Simulation summary

formula, symmetry, system, theory, remark, result, observed
LaHfNO2, Pmma, -, B3LYP, -, computed smallest direct gap 2.765 eV, LaHfNO2 (Pnma): band gap = 3.35 eV
ordered In0.5Ga0.5Se0.5Te0.5, #160, -, r²SCAN+D3(BJ), -, hole mass (harmonic mean over directions) 0.216 m_e, -
ordered K0.5Na0.5H, #123, "+3% shear, axes [110] and [001]", PET-OMat-S (machine-learned potential), without LO-TO splitting, highest zone-center phonon 796 cm-1, -
AgInSSe, #9, -, DFT-PBEsol, -, density 5.439 g/cm³; mean distance to the nearest neighbour 2.511 Å; lattice constant a 8.380 Å; lattice constant b 8.394 Å; lattice constant c 7.116 Å; β of the conventional cell 125.5 °, -
Pb2ZnSeTe2, #156, -, DFT (LDA), -, formation energy -0.30 eV/atom, -
bismuth iron aluminum oxide (Bi2FeAlO6), #146, +2% biaxial strain parallel to (0001), DFT-PBEsol, not the ground state, volume 12.1 Å³/atom, -
molybdenum gallium sulfide (Mo4GaS8), #216, -, rev-vdW-DF2, doubtful: it includes the strain energy of another functional's geometry, formation energy -0.93 eV/atom, -
Sc2InBN4, #166, -, DFT-PBE, doubtful: it includes the strain energy of another functional's geometry, formation energy -0.38 eV/atom, -